compound; space group; system; theory; remark; result; measured
C₁₄H₁₆N₂Te₆; P1̄; under an applied pressure of 4 GPa; rVV10; -; computed smallest direct gap 0.517 eV; -
AgAu₄Eu₂Sn₃; P4̄m2; -; DFT-HSE06; -; magnetization M 1.41 μ_B/atom; -
Ti6Sc2N; P-3m1; -; DFT-HSE06; doubtful: the average over energy may be far from the value at the Fermi level itself, and can even change the other way; electronic DOS in a window of about ±0.2 eV centered on the Fermi energy 0.546 states/eV per atom; -
Mn₈VW₃; P3m1; (0001)-plane biaxial strain: -1.2%; DFT-r2SCAN; -; out-of-plane strain ε⊥ for the (0001) orientation 1.131 %; -
CrNbTaTiW₄; Cm; -; DFT (LDA); -; electronic DOS in a window of about ±0.4 eV centered on the Fermi energy 0.872 states/eV per atom; -
AgBiCsRb; P2₁/m; -; DFT-HSE06; -; computed bandgap energy 1.26 eV; -
S₃Se₂Sn₃Te; P3m1; (0001)-plane biaxial strain: +0.8%; rev-vdW-DF2; doubtful: the average over energy may be far from the value at the Fermi level itself, and can even change the other way; electronic DOS in a window of about ±0.2 eV centered on the Fermi energy 0.184 states/eV per atom; -
Al₂CaMgO₅; Cm; -; sX-LDA; -; computed bandgap energy 4.46 eV; -
calcium borophosphate; P3₂21; -; MACE-MPA-0 (machine-learned potential); without LO-TO splitting; highest optical phonon frequency at Γ 1170 cm-1; highest zone-centre phonon 1230 cm⁻¹ (powder, FTIR absorption)
AgInSTe; I2₁2₁2₁; -1% strain applied along the [100] axis; HSE06@PBE; -; computed smallest direct gap 1.034 eV; -
HKP; P1; -; DFT-HSE06; -; computed bandgap energy 2.77 eV; -
CaNa₃S₄Y; P4̄3m; using the Na₃CaYSe₄ cell parameters; PBE0@PBE; -; computed smallest direct gap 4.529 eV; -
SnPb4Se5; R-3m; +2.4% uniaxial strain along [1-100], other dimensions held; PET-MAD-S 1.6 (machine-learned potential); -; "E(ε) − E(0) 3.714 meV atom⁻¹; uniaxial stress σ (positive in tension) 1.685 GPa"; -
Ru3PtPdNi7; Pmmm; -; SevenNet-l3i5 (machine-learned potential); without LO-TO splitting; highest optical phonon frequency at Γ 282 cm-1; -
Al2GeO; I-42d; -; SevenNet-l3i5 (machine-learned potential); -; compression modulus 213 GPa; -
Co₃NbNi₃Ta; Amm2; -; rMS-RPBEl; -; computed bandgap energy 0.00 eV; -
Mo₂V₅; I4/mmm; -; DFT-PBEsol; -; compression modulus 219 GPa; -
La3InO; Pm-3m; on the lattice of Gd3InO; DFT-PBEsol; -; "mean nearest-neighbor separation 2.586 Å; mean distance d_avg of the 2 nearest atoms from the La site 2.388 Å"; -
CaLa₂P₄Ti; P2/m; -; SCAN+rVV10; -; electronic DOS in a window of about ±0.2 eV centered on the Fermi energy 0.160 states/eV per atom; -
CCr₂N₃Zr₂; Imm2; non-spin-polarized; TM; doubtful: it includes the strain energy of another functional's geometry; total energy with respect to the ferromagnetically initialized calculation 47.05 meV per Cr atom; -
N₂TeZr₂; Immm; -; DFT (LDA); doubtful: it includes the strain energy of another functional's geometry; formation enthalpy -1.63 eV/atom; -
As₃Mo₂P₅W₂; Cm; -; MS1; doubtful: it includes the strain energy of another functional's geometry; formation enthalpy -0.27 eV/atom; -
In₄SSe; Amm2; -; DFT-HSE06; -; computed bandgap energy 0.00 eV; -
Ir₃Y₂Zr; P4/mmm; -; LAK; -; formation enthalpy -0.98 eV/atom; -
C₄H₅N₃O₂; P1; under an applied pressure of 2 GPa; PBEsol+D3(BJ); -; computed smallest direct gap 2.044 eV; -
Ti3FePdNi3; P4mm; -; DFT-HSE06; -; "electronic DOS in a window of about ±0.2 eV centered on the Fermi energy 0.467 states/eV per atom; spin polarization near the Fermi level 47.45 %; largest on-site spin moment 3.421 μB"; -
Mn₃Nb₂V; P6₃/mmc; 120° magnetically ordered state; WC; doubtful; cell volume per atom 13.3 Å³/atom; -
C₂CrMo₂; R3̄m; -; DFT-HSE06; -; magnetization M 0.41 μ_B/atom; -
Fe₂Se₂Tl; I4/mmm; -; revTPSS; -; cell volume per atom 19.9 Å³/atom; -
Pb₂SSn₂Te₃; P4/mmm; -; WC; -; formation enthalpy -0.36 eV/atom; -
Ti4RuAlC2; P-6m2; -; PET-OMat-S (machine-learned potential); without LO-TO splitting; highest optical phonon frequency at Γ 605 cm-1; -
PdCuAsO; P4/nmm; -0.75% biaxial strain in the (001) plane; SevenNet-l3i5 (machine-learned potential); -; cell volume per atom 17.0 Å³/atom; -